Within BLYP+D3(BJ), wurtzite MgO (space group P63mc) (on the lattice of ZnO) is found to have a calculated smallest direct gap of 3.737 eV. When unstrained MgO (Fm-3m) is measured, the band gap is 7.8 eV.

Co₂TaTi (space group P4/mmm) was studied in GGA-PBE, where its density of states within about 0.2 eV of the Fermi level equals 0.869 states/eV per atom, its mean Fermi velocity equals 2.701 10⁵ m/s, its Drude plasma energy (mean over directions) equals 4.506 eV, its Drude plasma energy (in the basal plane) equals 4.973 eV, its resistivity times mean free path, ρλ (mean over directions) equals 9.853 10⁻¹⁶ Ω m² and its resistivity times mean free path, ρλ (in the basal plane) equals 8.232 10⁻¹⁶ Ω m².

Within SCAN, Cr₂Hg₄As₃I₃ (space group Pm) (moments aligned ferromagnetically) is found to have a density of states within about 0.4 eV of the Fermi level of 0.170 states/eV per atom, a spin polarisation near the Fermi level of 74.54 % and a largest spin moment on one atom of 4.013 μB.

In₃Sb₂As (space group P3m1) was studied in r²SCAN (remark: doubtful: the k-mesh, or the interpolation on it, may be too coarse), where its shear modulus (Hill average) equals 19.79 GPa, its Young's modulus (Hill average) equals 52.07 GPa, its elastic constant C11 equals 74.15 GPa, its elastic constant C12 equals 39.89 GPa, its Poisson's ratio (Hill average) equals 0.316 and its Vickers hardness (empirical estimate) equals 2.989 GPa.

Within DFT-LDA, ordered WSe₀.₅Te₁.₅ (space group P3m1) (3 GPa) is found to have a volume of 21.5 Å³/atom.

Within GGA-PBE, ScN (space group P63/mmc) (started as P-3m1) is found to have a volume of 11.6 Å³/atom. Experiment gives ScN (Fm-3m) a volume of 11.39 Å³/atom (diffraction).

Within PET-OMat-S (machine-learned potential), MnCdO₂ (space group C2/m) (-0.8% axial strain in the [100] direction) is found to have a volume of 12.5 Å³/atom.

YKS₂ (space group R3̄m) was studied in GW (G₀W₀@PBEsol), where its calculated smallest direct gap equals 4.568 eV.

Within GGA-PBEsol, glaserite-type Cr₂NaK₃O₈ (+1% axial strain in the [0001] direction) (remark: doubtful) is found to have a hole mass (harmonic mean over directions) of 4.128 m_e.

Within SevenNet-0 (machine-learned potential), AlGa₂N₃ (space group P3m1) is found to have a volume of 11.4 Å³/atom.

Within HSE06@PBE, Cs2YAgCl6 (space group I4/mmm) is found to have a calculated band gap of 5.52 eV.

Within PBE+U, MnRb₂OF₄ (space group Cmcm) is found to have a net moment of 0.00 μB/atom.